First-principles data

Compound, Symmetry, measured, Theory, Volume [Å³ per atom]
Na₂BiRuO₆, #148, -, r2SCAN, 13.2
YThW₂N₆, #44, -, PBE, 12.3
orthorhombic perovskite barium lead oxide, -, volume = 15.44 Å³/atom (diffraction), PBE, 16.4
MgAg₂Sn, #139, -, PBE, 20.2
GdPaPt₂, #59, -, r2SCAN, 21.8
Pb2BrCl3, Pmn21, -, r2SCAN+rVV10, 26.5
Mo₅Re₂C₅, #187, -, r2SCAN, 11.1
K₃BF₆, #225, -, HSE06, 14.0
Y₃Pd₂, #148, -, r2SCAN, 24.5
LaPuOF₅, #187, -, r2SCAN, 12.7
lithium bromide, #194, LiBr (Fm-3m): volume = 20.81 Å³/atom (diffraction), r2SCAN+D4, 23.9
tetragonal double perovskite barium holmium tantalate, -, -, r2SCAN, 15.0
Li8MgGe, P4/nmm, -, PBE, 18.6
Sr2MnGe2, Cmcm, -, r2SCAN, 26.1
ReOs₈Ir, #160, -, r2SCAN, 14.1
Ti₂Re₄Fe₇, #166, -, LDA, 11.9
nickel(III) phosphate, #63, -, r2SCAN+U, 10.5
LaFeNi₄, #65, -, r2SCAN, 14.4
Cr₃F₈, #65, -, r2SCAN+U, 16.3
Tl₂PbBr₄, #55, -, r2SCAN+rVV10, 35.6
Tl₃InCl₆, #147, -, HSEsol, 35.6
Ho5Ni3Be, C2/m, -, r2SCAN, 20.8
ScCoB₄, #65, -, r2SCAN, 8.6
PrFe₂SiC, #63, -, PBE, 14.2
strontium dioxide, #139, volume = 13.76 Å³/atom (diffraction), r2SCAN, 13.9
LaSbSe, #129, -, PBE, 28.4
Ta₂OsIr, #139, -, r2SCAN, 16.0
BaFe₂Te₃, #38, -, r2SCAN+rVV10, 30.1
yttrium orthoborate, #62, YBO3 (Cmcm): volume = 10.89 Å³/atom (diffraction), r2SCAN+U, 12.0
K2B2S3O13, P1, -, r2SCAN, 14.6
TbCuSi, #194, -, r2SCAN, 18.7
Ge₂TeI₂, #166, -, r2SCAN+rVV10, 31.7